With WC, we obtain for SrAgO2 (P4/mmm) an electronic DOS in a window of about ±0.2 eV centered on the Fermi energy of 0.162 states/eV per atom and a mean Fermi speed of 7.980 10⁵ m/s.
Calculations on Al3PAsSb (Cm) with TPSSh yield a computed bandgap energy of 1.27 eV.
Calculations on SnS2 (Fd-3m) (+1.8% shear strain between [001] and [110]) with HISS yield a computed Eg (direct) of 2.495 eV. In experiments on unstrained SnS2 (CdI2 type (C6), P-3m1), the smallest direct gap is 2.88 eV (direct transition, optical absorption).
With rev-vdW-DF2, we obtain for platinum(IV) oxide (P63mc) (+2% biaxial strain in the (0001) plane, other dimensions held) a strain energy of 12.20 meV/atom and an average in-plane stress (tensile positive) of 8.356 GPa.
Calculations on Sr2N2F (C2/c) with HSE06 yield a cell volume per atom of 17.8 Å³ per atom.
With r²SCAN, we obtain for Cs3K2AuSb2 (R-3m) (+1.2% biaxial strain in the (0001) plane) a cell volume per atom of 42.3 Å³ per atom.
With r2SCAN+D4, we obtain for β-NaFeO2-type magnesium silicon nitride (+0.8% biaxial strain in the (001) plane) a strain energy of 1.658 meV/atom and an average in-plane stress (tensile positive) of 3.360 GPa.
Calculations on In7PSb6 (I-4m2) with r2SCAN+SOC yield an E_f of -0.24 eV per atom.
Calculations on V6Pd2CuAu (Amm2) (-3% uniaxial strain along [001]) with r2SCAN+SOC yield an electronic DOS in a window of about ±0.2 eV centered on the Fermi energy of 0.801 states/eV per atom, a strain energy of 3.412 meV/atom and a uniaxial stress σ (positive in tension) of -2.941 GPa.
With WC, we obtain for Sr4Mg2SbAs3 (Cm) a conduction-band effective mass of 0.14 mₑ.
Calculations on Hf2SSe2Te (P3m1) with HSE06 (remark: doubtful: it includes the strain energy of another functional's geometry) yield an E_f of -1.44 eV per atom.
Calculations on B-type yttrium(III) oxide (+2.25% uniaxial strain along [100], other dimensions held) with r²SCAN (remark: without LO-TO splitting) yield an ω_max(Γ) of 597 cm^-1. When unstrained Y2O3 (Ia-3) is measured, the highest zone-centre phonon is 592 cm⁻¹ (powder, Raman).